Simulation summary

## rhombohedral LaScY2O6 (R3, rhombohedral), using the LaScBi2O6 cell parameters
PBE results
remark: without LO-TO splitting
highest phonon wavenumber at q = 0 (without LO–TO splitting): 504 cm⁻¹

## orthorhombic TaNbN2 (Imm2, orthorhombic)
PBE results
calculated Eg^dir: 0.694 eV

## HgZnSe2 (P3m1), at 1.5 GPa
PBE results
average volume per atom: 26 Å³ per atom

## trigonal VMoN2 (P-3m1, trigonal), (0001) plane strained biaxially by -1.5%
PBEsol results
unit-cell parameter a: 2.738 angstrom
unit-cell parameter c: 5.482 angstrom
calculated density: 8.160 g/cm^3
mean distance to the closest neighbouring atom: 2.066 angstrom
distance from vanadium to the closest atom in its first coordination shell: 2.040 angstrom
largest V–ligand distance in the first coordination shell: 2.040 angstrom

## E-phase TiNiSi, (001) plane strained biaxially by +2%
CHGNet 0.3.0 (machine-learned potential) results
average volume per atom: 13 Å³ per atom
experiment: unstrained TiNiSi (Pnma): volume 13.19 Å³/atom (diffraction)

## orthorhombic CaCl2 (Pnnm, orthorhombic)
r2SCAN results
average volume per atom: 28 Å³ per atom
experiment: volume 28.09 Å³/atom (diffraction)

## orthorhombic Cd2CuO3 (Immm, orthorhombic)
PBE results
E_form: -0.8 eV/atom

## monoclinic In2Al2GaP5 (C2, monoclinic)
GFN1-xTB (tight binding) results
remark: without LO-TO splitting
highest phonon wavenumber at q = 0 (without LO–TO splitting): 400 cm⁻¹